[DFT (PBEsol)] Sn2ZrPbO6 (space group P4mm), at 7.5 GPa (remark: doubtful): reciprocal of the direction-averaged inverse hole effective mass = 0.656 mₑ
[hybrid DFT (HSE06)] Zr3Co8In (space group P3m1), spin-polarized, FM: N(E) within ~0.4 eV of E_F = 0.387 states/eV per atom, spin polarisation of the electronic states near the Fermi level = 1.50 %, maximum site-projected spin moment = 2.012 μ_B
[DFT (PBEsol)] PbO2 (space group Pnma): atomic volume = 13 Å³/atom [experiment: PbO2 (P42/mnm): volume = 13.87 Å³/atom (diffraction)]
[DFT (PBEsol)] FeAlGe (space group I4mm): lowest optical-branch frequency at the BZ center (negative for an imaginary mode) = 202.8 cm⁻¹
[r²SCAN+rVV10] Pt8Ge (space group I4/mmm) (remark: doubtful: it includes the strain energy of another functional's geometry): enthalpy of formation = -0.1 eV/atom
[DFT (LDA)] RhCu7 (space group Fm-3m), biaxial ε_∥ = +1%, (001) plane: N(E) within ~0.2 eV of E_F = 0.445 states/eV per atom, strain-induced change in total energy = 1.017 meV atom⁻¹, average in-plane stress (tensile positive) = 1.458 GPa
[BEEF-vdW] KGaSnS4 (space group I-4): enthalpy of formation = -0.8 eV/atom
[DFT (r2SCAN)] thortveitite (scandium disilicate), at 10 GPa: median optical transition energy E_med = 10.62 eV
[DFT (r2SCAN)] Ta4AlGe (space group I422): atomic volume = 17 Å³/atom
[PBEsol+U+SOC] LiMn3O6 (space group C2/m): maximum site-projected spin moment = 3.833 μ_B, maximum absolute m_orb over all atomic sites = 0.015 μ_B
[PET-OMat-S+D3(BJ) (machine-learned potential)] double perovskite Ba2MgUO6, biaxial ε_∥ = +2%, (111) plane: strain-induced change in total energy = 7.830 meV atom⁻¹, average in-plane stress (tensile positive) = 4.115 GPa
[DFT (r2SCAN)] CaYAg2Sn2 (space group P-3m1): mass density = 6.556 g/cm³, mean distance to the closest neighbouring atom = 2.937 Å, lattice parameter along the a axis = 4.756 Å, cell length c = 7.527 Å, avg. NN distance at the Ag site (3 neighbors) = 2.746 Å
[DFT (PBEsol)] CrRu2ZnHg (space group Pmmn): mass density = 11.82 g/cm³, mean distance to the closest neighbouring atom = 2.554 Å, lattice parameter along the a axis = 2.837 Å, lattice constant b = 18.41 Å, cell length c = 5.595 Å, avg. NN distance at the Hg site (14 neighbors) = 3.035 Å
[DFT (PBEsol)] Al4InP2Sb3 (space group Imm2), +1.5% uniaxial strain along [001], other dimensions held: reciprocal of the direction-averaged inverse hole effective mass = 0.185 mₑ, strain-induced change in total energy = 1.612 meV atom⁻¹, uniaxial stress (tension positive) = 1.317 GPa
[PET-OMat-S (machine-learned potential)] Ti3RuZn2 (space group I4/mmm), ordered I4/mmm structure with 67% unlike-atom pairs: incompressibility = 137 GPa
[MACE-MPA-0 (machine-learned potential)] PbCd2ZnSe4 (space group Cm), biaxial ε_∥ = +1.6%, (010) plane: strain-induced change in total energy = 2.694 meV atom⁻¹, average in-plane stress (tensile positive) = 0.892 GPa
[PET-OMat-S (machine-learned potential)] TaCo3 (space group R-3m): atomic volume = 12 Å³/atom [experiment: volume = 12.21 Å³/atom (diffraction)]
[DFT (PBEsol)] Sc4Co2NiZn (space group R-3m): incompressibility = 115 GPa
[BEEF-vdW] C8H12S4 (space group P-1) (remark: doubtful): m_e* = 2.88 mₑ
[TPSS] Li2BaNb2O7 (space group I4/mmm) (remark: doubtful: it includes the strain energy of another functional's geometry): enthalpy of formation = -2.6 eV/atom
[rSCAN] L10 AuAg: atomic volume = 17 Å³/atom
[DFT (PBEsol)] RbTlZn2P2 (space group P-3m1): enthalpy of formation = -0.2 eV/atom
[DFT (r2SCAN)] Mg2LaTaO6 (space group R-3), at 7.5 GPa: strong-absorption onset (α = 10 μm⁻¹) = 5.072 eV, spectral reflectance at 589 nm = 12.04 %, n(589 nm) = 2.063, 589 nm extinction coefficient = 0.000, n(193 nm) = 2.213, 193 nm extinction coefficient = 0.973
[WC] double perovskite BYNO, uniaxial strain ∥ [111]: +1% (remark: doubtful): reciprocal of the direction-averaged inverse hole effective mass = 1.380 mₑ